First-principles data

tetragonal Ba2SrFe2TiO8 [P4/mmm]; r2SCAN+U; magnetic moment per atom: 0.00 μ_B/atom
tetragonal Ni2Hf7O12 [I-4m2]; DFT (r2SCAN); theoretical Eg (direct): 1.10 eV
monoclinic Al4O3N2 [Cc]; DFT (r2SCAN); V/N: 11.4 Å3/atom
cubic Ba2NiWO6 [Fm-3m]; DFT (r2SCAN); heat of formation: -2.62 eV/atom
monoclinic CuGa3O5 [P21/m]; r2SCAN+U+rVV10; V/N: 10.7 Å3/atom
monoclinic KNb5O8 [C2/m]; DFT (r2SCAN); V/N: 13.0 Å3/atom
chalcopyrite InAlAs2, H(i) defect; r2SCAN, against HSE06's band edges; EC − ED: 0.58 eV; acceptor ionization energy: 0.98 eV; trap depth of the deepest defect level, relative to the nearest band edge: 0.58 eV; formation energy of interstitial H⁺ with the Fermi level at the valence band maximum: 1.06 eV
monoclinic CoNi2Ge4 [C2/m]; DFT (r2SCAN); bulk modulus B0: 140 GPa
Cd3SnSF6 [R3m]; DFT (r2SCAN); D_calc: 5.96 g/cc; E_hull (compound itself excluded from the hull): 68 meV/atom; crystal binding energy relative to isolated atoms: 3.43 eV/atom
tetragonal SrV4O9 [P4/n]; r2SCAN+U; bulk modulus B0: 55 GPa
LiRh2O4 [P21/c], (013) surface; DFT (r2SCAN) (remark: perhaps lowered by a distortion); surface formation energy: 1.34 J/m^2
tetragonal Th2MoO5 (121) [I4/m]; DFT (r2SCAN); ionisation energy: 3.17 eV
monoclinic Cd2Sn2SbAs3 [C2]; hybrid DFT (HSE06); theoretical electronic band gap: 0.18 eV
orthorhombic Mn4AlB5 [Pmmm]; DFT (r2SCAN); heat of formation: -0.29 eV/atom
Ti15TeO32 [Cm]; DFT (r2SCAN); bulk modulus B0: 182 GPa
hexagonal Y5Ge3C (11-22) [P63/mcm]; DFT (r2SCAN); work function φ: 3.45 eV
cubic Pb4Rh6O19 [I23]; DFT (r2SCAN) (remark: the magnetic order is undecided); magnetic moment per atom: 0.00 μ_B/atom
tetragonal KNiO2 [I-42d], ion: O, by: vacancy, directions: 3; a search for hops corrected in HSE06 (with a learned potential, which alone relaxed some or all structures); O vacancy migration barrier for 3D diffusion (HSE06): 0.80 eV
orthorhombic ZrVSi [Pnma]; DFT (r2SCAN); D_calc: 5.75 g/cc; E_hull (compound itself excluded from the hull): 34 meV/atom; crystal binding energy relative to isolated atoms: 5.79 eV/atom; Fermi-level density of states: 0.60 per eV per atom
hexagonal HfNiSb [P63mc]; DFT (r2SCAN); D_calc: 10.76 g/cc; E_hull (compound itself excluded from the hull): 95 meV/atom; crystal binding energy relative to isolated atoms: 5.09 eV/atom; Fermi-level density of states: 0.30 per eV per atom
cubic Nb3Ru (111) [Fm-3m]; r2SCAN+rVV10; work function φ: 3.66 eV
tetragonal NaPt8Si6 [P4/mmm]; DFT (r2SCAN); V/N: 16.9 Å3/atom
RbHf2Zr2TiN6 [P-3m1]; DFT (r2SCAN); rigidity modulus: 110 GPa; elastic modulus (E): 275 GPa
monoclinic Ni10Ir5OsTe32 (001) [C2/m]; DFT (r2SCAN) (remark: on (001), next to Ni and Te); DFT-r2SCAN reaction barrier for H2 dissociation starting from the free molecule and clean surface: 1.23 eV; r2SCAN transition-state energy for H2 dissociation: 1.23 eV; final-state energy for H2 dissociation onto adjacent sites (r2SCAN): 0.90 eV
hexagonal Sc3C2Cl [P63/mmc]; a learned potential, on slabs that it relaxed and DFT didn't; average surface energy of the equilibrium crystal shape from slabs relaxed with a machine-learned potential rather than DFT: 1.21 J/m^2; area fraction of the dominant facet family in the Wulff shape (MLIP-relaxed slabs, no DFT relaxation): 53 %; flatness of the Wulff construction from slabs optimized with a machine-learned interatomic potential and not with DFT: 2.27; elongation of the Wulff construction from slabs optimized with a machine learning interatomic potential but not with DFT: 1; Wulff shape sphericity (MLIP-relaxed slabs, no DFT relaxation): 0.80
rhombohedral BaOsF6 [R-3]; DFT (r2SCAN); heat of formation: -2.83 eV/atom
Sr3(BO3)2 [R-3c]; DFT (r2SCAN); V/N: 13.5 Å3/atom [experiment: volume 13.48 Å³/atom (diffraction)]
orthorhombic LiInSe2 [Pna21]; a fit to the RPA's screening (on r2SCAN's bands); screening parameter: 1.15 Å⁻¹
hexagonal Zr5InBi3 (11-20) [P63/mcm]; DFT (r2SCAN); surface formation energy: 1.09 J/m^2
tetragonal LiMgSn2Ta3WO16 [P-421m]; DFT (r2SCAN); D_calc: 7.52 g/cc; E_hull (compound itself excluded from the hull): 21 meV/atom; crystal binding energy relative to isolated atoms: 6.26 eV/atom
orthorhombic Y3HfN4 [Cmmm]; DFT (r2SCAN); magnetic moment per atom: 0.00 μ_B/atom
orthorhombic AuTaWO6 [C2221]; r2SCAN+U; magnetic moment per atom: 0.00 μ_B/atom